Calculated properties

Be3ZnTe4 (P-43m) by r²SCAN → cell length a 5.776 Å
Pd2Al (I4/mmm) by HSE06 → theoretical VBM–CBM gap 0.00 eV
VBiO3 (Pnma), (100) surface, 8.4 Å film by HSE12 → maximum atom-resolved spin moment 1.673 μ_B
triclinic CaGe2O5, Ti on the Ge site (site 2 of 3), 1 of 12 replaced by DD-r2SCANH → theoretical maximum gap around the Fermi energy 6.177 eV, theoretical energy of the lowest unoccupied state relative to the highest occupied state 6.177 eV
elemental gallium-III(1 1 0) surface (I4/mmm), 9.9 Å slab by HSE12s → theoretical VBM–CBM gap 0.00 eV; vs observed: bulk Ga (Cmce): band gap = 0 eV (a metal, no gap)
GaAl4As3Sb2 (I-4m2) by GGA-PBEsol → elastic stiffness coefficient c13 46.82 GPa, elastic stiffness coefficient c33 95.02 GPa, elastic stiffness coefficient c44 43.68 GPa, VRH Poisson's ratio 0.267, empirically estimated Vickers hardness 5.242 GPa, polycrystalline P-wave velocity 5.066 km/s
monoclinic zinc molybdenum oxide (Zn3Mo2O9) (P21/m), Ga on the Zn site (site 3 of 3), 1 of 6 replaced by HSE06 → theoretical maximum gap around the Fermi energy 3.273 eV, theoretical energy of the lowest unoccupied state relative to the highest occupied state 0.448 eV, M_tot per cell 0.994 μ_B, maximum atom-resolved spin moment 0.675 μ_B
CV2 (P-3m1), Sn substituting for V, 16.7% Sn by HSE06 (remark: doubtful: the average over energy may be far from the value at the Fermi level itself, and can even change the other way) → near-Fermi-level density of states (DOS, window half-width ≈ 0.4 eV) 0.370 states/eV per atom
tetragonal CoGa4Al intermetallic (I4/mcm), neutral Al-on-Co antisite defect, supercell size: 24 atoms by SOGGA11 → near-Fermi-level density of states (DOS, window half-width ≈ 0.4 eV) 0.290 states/eV per atom
orthorhombic LaPt4Zn intermetallic (Cmmm), Cu on the Zn site, 1 of 6 replaced by r2SCAN+SOC → near-Fermi-level density of states (DOS, window half-width ≈ 0.4 eV) 0.454 states/eV per atom
HfB2 (hafnium diboride), slab cut parallel to the (10-11) plane, t ≈ 15 Å, outermost Hf atoms replaced with Zr by N12 → near-Fermi-level density of states (DOS, window half-width ≈ 0.2 eV) 0.188 states/eV per atom
SrFeO6I (P312) by r²SCAN (remark: not the ground state) → electron band mass 1.11 m0
Ag3Ga2 intermetallic, slab cut parallel to the (0001) plane, t ≈ 11 Å, outermost Ga atoms replaced with In by GGA-PBEsol (remark: doubtful) → near-Fermi-level density of states (DOS, window half-width ≈ 0.2 eV) 0.259 states/eV per atom
hexagonal Bi2Si3O9 (P63/m), Se on the Bi site, 1 of 4 replaced by vdW-DF-C09 → M_tot per cell 1 μ_B, maximum atom-resolved spin moment 0.570 μ_B
orthorhombic lanthanum indium germanide (La2InGe) (Amm2), neutral Ge monovacancy, pure-element reservoirs, 28-atom supercell by HSE06 (remark: doubtful: it includes the strain energy of another functional's geometry) → formation energy 2.88 eV
CaZrSiGeO7 (P1) by MACE-MPA-0 (machine-learned potential) → formation energy per atom -2.92 eV per atom
Sr2CaMg3 intermetallic, slab cut parallel to the (110) plane, ca. 9 Å thick, in the ordered crystal's own setting by HSE06 → work function 2.96 eV
Ruddlesden-Popper dibarium stannate(1 0 0) surface, 10.4 Å slab by HSE12 → ionisation energy 5.19 eV
monoclinic ordered ZrTe0.75Se0.25 (Pm) by HSE06 → theoretical VBM–CBM gap 0.00 eV
PtNi6AgAl8 (Cmmm), neutral Ni vacancy (site 1 of 3), 32-atom cell, from the pure elements by GGA-PBEsol → formation energy 1.14 eV
rhombohedral Cd3HgS2Se2 (R3m) by HSE06 → cell volume per atom 27.3 A^3/atom
trigonal ZrNbCAs(11-20) surface (P-3m1), 8.4 Å slab by r²SCAN → near-Fermi-level density of states (DOS, window half-width ≈ 0.2 eV) 0.302 states/eV per atom
Cs3TaO4 (I-42m) by MACE-MPA-0 (machine-learned potential) → elastic stiffness coefficient c44 7.31 GPa, VRH Poisson's ratio 0.384, polycrystalline P-wave velocity 2.654 km/s, polycrystalline transverse sound velocity 1.152 km/s, Debye temperature derived from elastic moduli 127.5 K
D03 Fe3Ge, Cu on the Fe site (next to 8 Fe), dopant: Cu, 8.33% by GGA-PBEsol → cell length a 5.637 Å, mean dopant-site bond length (CN = 8) 2.436 Å, relative change in mean atomic volume 0.298 %
trigonal Zr3SSe3Te2 (P3m1) by MS-PBEl → near-Fermi-level density of states (DOS, window half-width ≈ 0.4 eV) 0.224 states/eV per atom
KSr2InBr6 (R3), Te substituting for Br (site 1 of 2), 1 in 18 by GGA-PBEsol → M_tot per cell 1 μ_B, maximum atom-resolved spin moment 0.274 μ_B
Sr2Pd2In3 (C2/m) by r²SCAN → cell length a 11.19 Å, lattice constant b 4.485 Å, length of lattice vector c 7.933 Å
orthorhombic BaMgF4 (barium magnesium tetrafluoride) (Cmc21), Cu on the Mg site, 1 of 4 replaced by vdW-DF-C09 (remark: doubtful: it includes the strain energy of another functional's geometry) → energy of substitution 6.50 eV
tetragonal PbSe2 (lead diselenide) (I4/mcm), (1 0 0) slab, 9.6 Å slab by GGA-PBEsol → theoretical VBM–CBM gap 0.00 eV
orthorhombic CoPt3Cu2 intermetallic (Pmm2), (1 1 0) slab, 8.7 Å slab by HSE06 → theoretical VBM–CBM gap 0.00 eV
monoclinic Ge3Te4 (C2/m) by PET-OMat-S (machine-learned potential) → G_H 13.26 GPa, E_Hill 35.44 GPa, VRH Poisson's ratio 0.336, polycrystalline P-wave velocity 2.999 km/s, polycrystalline transverse sound velocity 1.490 km/s, Debye temperature derived from elastic moduli 162.2 K
InGa2N2As (Imm2), (100) surface, 5.2 Å film by r²SCAN → γ_surf 0.91 J/m²